At the PBE level, PbGeSe2 (P4/mmm) shows a cell volume per atom of 26.6 Å³ per atom.
At the PBE+D3(BJ) level, the tantalum platinum selenide TaPtSe4 (P2/m) shows a cell volume per atom of 21.7 Å³ per atom.
At the PBEsol level, coloradoite (HgTe) shows a cell volume per atom of 34.7 Å³ per atom. As measured, it has a volume of 33.85 Å³/atom (diffraction).
At the PET-OMat-S (machine-learned potential) level, CoNiSi4 (P4/mmm) shows a cell volume per atom of 12.9 Å³ per atom.